CdSnO3 (space group P21/m), -0.75% uniaxial strain along [010] by r2SCAN+D3(BJ) → total (electronic + ionic) dielectric constant 9.2
rhombohedral potassium metaniobate (space group R3m), -1% isotropic strain within the (0001) plane by DFT-PBEsol → total (electronic + ionic) dielectric constant 49.0; vs measured: unstrained KNbO3 (perovskite, Amm2): static permittivity 700 (298 K)
monoclinic lithium thallium oxide (Li5TlO4) (space group P2/m) by DFT-PBEsol → total (electronic + ionic) dielectric constant 23.3
Sr6Sb2AsBr3 (space group C2/m) by DFT-r2SCAN → total (electronic + ionic) dielectric constant 12.8
zinc-blende ZnS (space group F-43m), under uniaxial strain of +1% in the [001] direction by DFT-r2SCAN → total (electronic + ionic) dielectric constant 8.6; vs measured: unstrained ZnS (F-43m): static permittivity 8 (polycrystal, hot-pressed, at 8.5-12 GHz)
orthorhombic dipotassium ditelluride (space group Pbam) by DFT-r2SCAN (remark: doubtful) → total (electronic + ionic) dielectric constant 11.2
tetragonal ordered In0.2Ga0.4Al0.4As (space group I-4m2) by DFT-PBEsol (remark: doubtful) → total (electronic + ionic) dielectric constant 15.4
rhombohedral ZnSrC2O6 (space group R-3), -0.75% isotropic strain within the (10-10) plane by DFT-r2SCAN → total (electronic + ionic) dielectric constant 11.8
tetragonal zinc silicon nitride (space group I-42d) by DFT-PBEsol → total (electronic + ionic) dielectric constant 9.6
BaRaSe2 (space group Pmmn), 2 + 2 superlattice by DFT-PBEsol → total (electronic + ionic) dielectric constant 14.0
C (space group Fd-3m), +1.12% shear strain between [001] and [110] by r2SCAN+D3(BJ)-ATM → total (electronic + ionic) dielectric constant 5.8; vs measured: unstrained C (diamond, Fd-3m): static permittivity 5.7 (dc)
monoclinic yttrium silver sulfide (YAgS2) (space group P2/m) by DFT-PBEsol → total (electronic + ionic) dielectric constant 14.7
orthorhombic ordered Al1.5Ga0.5CO (space group Fmm2) by DFT-PBEsol (remark: doubtful) → total (electronic + ionic) dielectric constant 12.8
M'-lutetium orthotantalate (space group P2/c), +1.2% isotropic strain within the (100) plane by DFT-r2SCAN → total (electronic + ionic) dielectric constant 20.6; vs measured: unstrained LuTaO4 (M'-type fergusonite, P2/a, P2/c): static permittivity 16.2 (ceramic, 300 K, infrared reflectivity fit)
tetragonal ordered Mg0.25Cd0.25Zn0.5S (space group P-42m) by DFT-r2SCAN → total (electronic + ionic) dielectric constant 8.1
orthorhombic SnHfGe2O8 (space group Pmmm) by DFT-PBEsol → total (electronic + ionic) dielectric constant 17.4
Cs2NbOF5 (space group I4mm) by DFT-PBEsol → total (electronic + ionic) dielectric constant 7.6
tetragonal barium indium oxide (Ba3In2O6) (space group I4/mmm), +2% equibiaxial strain in (110), other strain components zero by DFT-PBEsol → total (electronic + ionic) dielectric constant 38.8
tetragonal Ga4CO4 (space group I-4), under uniaxial strain of +0.5% in the [110] direction by DFT-r2SCAN → total (electronic + ionic) dielectric constant 7.8
tetragonal ordered K0.5Rb0.5AlO2 (space group I-4) by DFT-PBEsol → total (electronic + ionic) dielectric constant 9.5
Mg5Se2Te3 (space group I-4m2), -0.8% uniaxial strain along [001] by DFT-r2SCAN → total (electronic + ionic) dielectric constant 7.2
orthorhombic ordered Mg0.25Zn0.75S0.25Te0.75 (space group Pmm2) by DFT-PBEsol (remark: doubtful) → total (electronic + ionic) dielectric constant 10.7
tetragonal strontium aluminum telluride (SrAl2Te4) (space group I422) by DFT-r2SCAN → total (electronic + ionic) dielectric constant 11.3
ZnCdH2O2F2 (space group Pm) by DFT-r2SCAN → total (electronic + ionic) dielectric constant 9.2